Simulation summary

In the lab, unstrained Ta2O5 (Pmmm) shows a volume of 12.73 Å³/atom (diffraction). Calculations on Ta2O5 (ditantalum pentoxide) (space group Pmm2) (uniaxial strain ∥ [010]: +3%) with PET-MAD-S 1.6 (machine-learned potential) (remark: doubtful) yield a volume of 12.7 Å³ per atom.

With vdW-DF-cx, we obtain for ZnSnN2 (zinc tin nitride) (space group P-6m2) a volume of 15.0 Å³ per atom.

Calculations on LuInTa2O8 (space group P2) (+3% biaxial strain in the (001) plane) with PET-OMat-S+D3(BJ) (machine-learned potential) yield a volume of 12.8 Å³ per atom.

Calculations on CuPdSn (space group I4/mmm) with PET-OMat-S (machine-learned potential) yield a volume of 17.1 Å³ per atom.

Calculations on InGaAsSb (space group R3m) with PET-OMat-S (machine-learned potential) yield a volume of 30.2 Å³ per atom.

With DFT (PBEsol), we obtain for Be4AgZn (space group F-43m) a volume of 10.0 Å³ per atom.

Calculations on CoAuSn8 (space group C222) (-1% uniaxial strain along [100]) with SevenNet-0 (machine-learned potential) yield a volume of 24.6 Å³ per atom.

Calculations on NbTi5C2N2 (space group C2) (+1% biaxial strain in the (001) plane) with r2SCAN meta-GGA yield a volume of 11.9 Å³ per atom.

With r²SCAN+D3(BJ), we obtain for chalcopyrite magnesium germanium diarsenide a volume of 24.3 Å³ per atom.

With PET-OMat-S (machine-learned potential), we obtain for IrAg2Ni (space group Pmm2) (P = 12 GPa) a volume of 14.2 Å³ per atom.

Experiment gives PdLi (Pm-3m) a volume of 13.19 Å³/atom (diffraction). Calculations on CsCl-type PdLi with r2SCAN meta-GGA yield a volume of 13.1 Å³ per atom.

As measured, ZnS (F-43m) has a volume of 19.78 Å³/atom (diffraction). With PW91, we obtain for sphalerite (zinc monosulfide) a volume of 20.2 Å³ per atom.